optB86b-vdW gives CoOTeZn in R3m a density of states within about 0.2 eV of the Fermi energy of 0.513 states/eV per atom and a mean carrier speed at the Fermi energy of 2.313 10⁵ m/s.

DFT-LDA predicts that Cu₂N₂Zr in P-3m1 (remark: doubtful) has a density of states within about 0.2 eV of the Fermi energy of 0.019 states/eV per atom.

DFT (PBE) gives MgCuO2 in R-3m a density of states within about 0.2 eV of the Fermi energy of 0.799 states/eV per atom, a mean carrier speed at the Fermi energy of 1.315 10⁵ m/s, a spin polarisation of the electronic states near the Fermi level of -100 % and a largest on-site spin moment of 0.598 μB.

DFT (PBE) predicts that B27 titanium monosilicide (-2% uniaxial strain along [100]) has a density of states within about 0.2 eV of the Fermi energy of 0.305 states/eV per atom, an energy difference ΔE with respect to the unstrained lattice of 3.088 meV atom⁻¹ and a tension-positive uniaxial stress of -3.444 GPa.

DFT (PBEsol) predicts that CEuOSi in P3m1 has a density of states within about 0.2 eV of the Fermi energy of 0.948 states/eV per atom, a mean carrier speed at the Fermi energy of 1.549 10⁵ m/s, a spin polarisation of the electronic states near the Fermi level of 68.75 % and a largest on-site spin moment of 6.186 μB.

AM05 gives tantalum diarsenide (TaAs₂) in I4/mmm a density of states within about 0.2 eV of the Fermi energy of 0.455 states/eV per atom and a mean carrier speed at the Fermi energy of 8.861 10⁵ m/s.

DFT (PBEsol) gives C1b MnNiSb a density of states within about 0.2 eV of the Fermi energy of 0.242 states/eV per atom, a mean carrier speed at the Fermi energy of 8.143 10⁵ m/s, a spin polarisation of the electronic states near the Fermi level of 93.49 %, a largest on-site spin moment of 3.614 μB, a direction-averaged ωp of 5.205 eV and a product of resistivity and electron mean free path, averaged over directions of 15.43 10⁻¹⁶ Ω m². Experiment gives it an ordered moment of 3.85 μB (for Mn, XMCD sum rules). Experiment gives MnNiSb (F-43m) a plasma energy of 4.46 eV (film, 300 K, IR reflectance).

DFT-LDA gives rock-salt tantalum carbide in Fm-3m (+0.75% biaxial strain in the (110) plane) a density of states within about 0.2 eV of the Fermi energy of 0.317 states/eV per atom and a mean carrier speed at the Fermi energy of 9.409 10⁵ m/s.

DFT-LDA gives an atomically thin sheet of HgSeSnTe (remark: doubtful: the k-mesh, or the interpolation on it, may be too coarse) a density of states within about 0.2 eV of the Fermi energy of 0.396 states/eV per atom.

r2SCAN meta-GGA predicts that Bi in P4/nmm (at 3 GPa) has a density of states within about 0.2 eV of the Fermi energy of 0.532 states/eV per atom and a mean carrier speed at the Fermi energy of 14.31 10⁵ m/s.

r²SCAN+rVV10 predicts that GeTa4C4Sn in P3m1 has a density of states within about 0.2 eV of the Fermi energy of 0.264 states/eV per atom.

DFT (PBEsol) predicts that CdHgSeTe in R3m has a density of states within about 0.2 eV of the Fermi energy of 0.492 states/eV per atom and a mean carrier speed at the Fermi energy of 5.374 10⁵ m/s.

SCAN gives ZrSe2 in Fm-3m (remark: doubtful) a density of states within about 0.2 eV of the Fermi energy of 0.252 states/eV per atom.

r2SCAN meta-GGA gives Sn2SbVO6 in Pmm2 (on the lattice of Sn2SbNbO6) a density of states within about 0.2 eV of the Fermi energy of 0.242 states/eV per atom, a spin polarisation of the electronic states near the Fermi level of 78.81 % and a largest on-site spin moment of 0.631 μB.

vdW-DF-C09 predicts that RuCoNiSi6 in P3m1 (-1.5% uniaxial strain along [0001]) has a density of states within about 0.2 eV of the Fermi energy of 0.370 states/eV per atom.

TPSS gives MoRu in P-6m2 a density of states within about 0.2 eV of the Fermi energy of 0.883 states/eV per atom and a mean carrier speed at the Fermi energy of 5.152 10⁵ m/s.

optB88-vdW predicts that AuNiSn₈ in C222 (+1% biaxial strain in the (001) plane) has a density of states within about 0.2 eV of the Fermi energy of 0.402 states/eV per atom.

DFT (PBE) predicts that CoCu₂ in I4/mmm has a density of states within about 0.2 eV of the Fermi energy of 0.793 states/eV per atom, a mean carrier speed at the Fermi energy of 3.600 10⁵ m/s, a spin polarisation of the electronic states near the Fermi level of -60.36 % and a largest on-site spin moment of 1.591 μB.

revPBE predicts that NiAs-type IrSn in P63/mmc has a density of states within about 0.2 eV of the Fermi energy of 0.417 states/eV per atom and a mean carrier speed at the Fermi energy of 7.172 10⁵ m/s.

DFT (PBE) gives AlAuC₂Mn₆ in P4/mmm (on the lattice of Mn6CuAlC2) a density of states within about 0.2 eV of the Fermi energy of 0.628 states/eV per atom, a spin polarisation of the electronic states near the Fermi level of -11.03 % and a largest on-site spin moment of 2.864 μB.

DFT-LDA predicts that AgNaSn in P6₃/mmc has a density of states within about 0.2 eV of the Fermi energy of 0.393 states/eV per atom.

revTPSS predicts that As₂CoLi₂Mn in P-4m2 (+1.2% biaxial strain in the (001) plane) (remark: doubtful) has a density of states within about 0.2 eV of the Fermi energy of 0.479 states/eV per atom, a spin polarisation of the electronic states near the Fermi level of 19.30 % and a largest on-site spin moment of 2.899 μB.

DFT-LDA predicts that cobalt (Co) in Fm-3m has a density of states within about 0.2 eV of the Fermi energy of 1.302 states/eV per atom, a mean carrier speed at the Fermi energy of 3.378 10⁵ m/s, a spin polarisation of the electronic states near the Fermi level of -48.43 %, a Hill-averaged shear modulus GH of 123.5 GPa, a VRH Young's modulus of 320.2 GPa and an elastic modulus C11 of 348.9 GPa. In experiments on Co (Fm-3m), the Young's modulus is 199.7 GPa (β (fcc), 298 K) and the C11 is 225 GPa (298 K). In experiments on Co (P63/mmc), the shear modulus is 79.3 GPa.

LAK predicts that gallium antimonide (GaSb) in I-4m2 has a density of states within about 0.2 eV of the Fermi energy of 0.345 states/eV per atom and a mean carrier speed at the Fermi energy of 13.08 10⁵ m/s.